| Formula | Symmetry | System | Theory | Remark | Result | experiment |
|---|---|---|---|---|---|---|
| huanzalaite (MgWO₄) | - | - | r2SCAN meta-GGA | - | optical dielectric constant 4.10; wavenumber of the lowest optical phonon at the Γ point 98 cm^-1; highest zone-centre phonon wavenumber with the longitudinal-optical (LO) correction 923 cm^-1; mean infrared-active phonon frequency 303 cm^-1 | - |
| L12 LuAl₃ | - | - | r2SCAN meta-GGA | - | volumetric mass density 5.91 g/cm^3; ΔE vs. competing phases -42 meV atom⁻¹; energy of cohesion 4.23 eV per atom; density of states at the Fermi energy 0.28 per eV per atom | - |
| Nd₂SbTe₃ | No. 137 | - | r2SCAN+rVV10, from the Fermi surface | - | average unscreened plasma frequency 4.78 eV | - |
| BaCd2PbBi | Cmcm | - | r2SCAN meta-GGA | - | volumetric mass density 8.07 g/cm^3; ΔE vs. competing phases 54 meV atom⁻¹; energy of cohesion 2.29 eV per atom; density of states at the Fermi energy 0.36 per eV per atom | - |
| Cs2PbHgI6 | I4/m | - | r2SCAN+rVV10 | - | calculated direct band gap 1.57 eV | - |
| LuCuSeS | No. 156 | - | r2SCAN meta-GGA | - | magnetic moment per atom 0.00 Bohr magnetons per atom | - |
| Ca2CdWO6 | R3 | gap: G0W0 | the Bethe-Salpeter equation (on r2SCAN's bands) | - | BSE binding energy of the lowest singlet exciton 1.130 eV; E(first bright exciton) − E(S_1) 261 meV; energy of the first non-dark singlet exciton relative to the lowest singlet 0.000 meV; total oscillator strength of the lowest bright exciton 0.88 per nm³; oscillator strength f of the lowest-energy bright exciton, maximized over light polarization 1.3 per nm³; singlet–triplet exchange splitting of the lowest exciton 348.6 meV | - |
| CdAlCl₄ | No. 12 | - | r2SCAN+rVV10 | - | magnetic moment per atom 0.00 Bohr magnetons per atom | - |
| Na2ZnSe2 | Ibam | - | r2SCAN+rVV10 | - | calculated Kane energy parameter of the lowest vertical band-to-band transition 6.50 eV | - |
| Li₂NiH₄ | No. 139 | - | DFT (PBEsol) | - | square-wire resistivity ρ (w = 8 nm, T = 300 K) 10.6 uOhm cm | - |
| KAu(SH)₂ | No. 5 | - | an optimally tuned hybrid with spin-orbit coupling | - | calculated bandgap energy 5.48 eV | - |
| KGe₇As₈P₃ | No. 26 | - | r2SCAN+rVV10 | - | volumetric mass density 3.92 g/cm^3; ΔE vs. competing phases 32 meV atom⁻¹; energy of cohesion 3.49 eV per atom | - |
| MgB₂C₂ | No. 64 | - | HSE06 hybrid DFT | - | V/N 9.5 Å³/atom | - |
| AsTeI | No. 31 | - | r2SCAN+rVV10 | - | V/N 32.4 Å³/atom | - |
| CaZnPb | P63mc | - | r2SCAN meta-GGA | - | calculated bandgap energy 0.00 eV | - |
| MgAsSe₂I | No. 12 | - | HSE06 hybrid DFT | - | calculated bandgap energy 1.44 eV | - |
| CsPt₄P₂ | No. 65 | - | r2SCAN, from the Fermi surface | - | average unscreened plasma frequency 3.01 eV | - |
| CsKCl₂F₄ | No. 166 | - | HSE06 hybrid DFT | - | E_form -1.69 eV per atom | - |
| AgCO₂ | No. 14 | - | r2SCAN+rVV10 | without LO-TO splitting | highest phonon wavenumber at q = 0 (without LO–TO splitting) 1651 cm^-1 | - |
| BaNb2O6 | C2/m | - | r2SCAN+rVV10 | without LO-TO splitting | highest phonon wavenumber at q = 0 (without LO–TO splitting) 901 cm^-1 | - |
| BaSn₄O₂(BO₃)₂ | No. 15 | - | an independent-particle absorption spectrum (r2SCAN, shifted to HSE06's gap) | - | birefringence value (Δn) at λ = 589 nm 0.069; real refractive index (589 nm) 2.16; calculated absorption onset relative to the band gap 1.08 eV | - |
| AgTmTe2 | P-3m1 | - | HSE06 hybrid DFT | 4f levels left out | calculated bandgap energy 1.18 eV | - |
| BaCd₃Te₄ | No. 152 | - | r2SCAN+rVV10 | - | volumetric mass density 5.49 g/cm^3; ΔE vs. competing phases 180 meV atom⁻¹; energy of cohesion 2.77 eV per atom | - |
| KF | No. 221 | - | r2SCAN, of the electrons alone, at long wavelengths | - | optical index n 1.453; linear birefringence 0.000 | KF (Fm-3m): refractive index 1.362 (at 589 nm) |
| HfRuSi | No. 189 | - | r2SCAN+rVV10 | - | intraband plasma frequency maximised over crystal directions 6.57 eV; largest minus smallest principal plasma frequency 4.46 eV | - |
| YAl4B | P6/mmm | - | r2SCAN meta-GGA | - | α_sol (flat surface) 33 %; −ε_1/ε_2 at 250 nm 0.97; optical reflectance for 250 nm light 64 %; visible light transmittance of a film 10 nm thick 20 % | - |
| Ca₃Au₃PbAs₂ | No. 189 | - | DFT (PBEsol) | - | PBEsol (∂P/∂T)_V at 300 K 3.92 MPa/K | - |
| BaSrTa₂O₇ | No. 71 | - | r2SCAN+rVV10 | - | volumetric mass density 7.39 g/cm^3; ΔE vs. competing phases -8 meV atom⁻¹; energy of cohesion 7.09 eV per atom | - |
| K₂AgBi | No. 63 | - | r2SCAN+rVV10 | - | volumetric mass density 4.72 g/cm^3; ΔE vs. competing phases -17 meV atom⁻¹; energy of cohesion 2.29 eV per atom | - |
| Ta₃Te₄ | No. 176 | - | r2SCAN+rVV10 | - | ω_p,max 3.20 eV; ratio of the largest to the intermediate principal plasma frequency 5.1 | - |
| EuSnCl₄ | No. 123 | - | r2SCAN+rVV10 | - | volumetric mass density 4.22 g/cm^3; energy of cohesion 3.84 eV per atom; density of states at the Fermi energy 0.20 per eV per atom | - |
| CuNbO3 | R3c | - | r2SCAN, averaged at 300 K | - | mean hole effective mass m_h* 3.39 mₑ | - |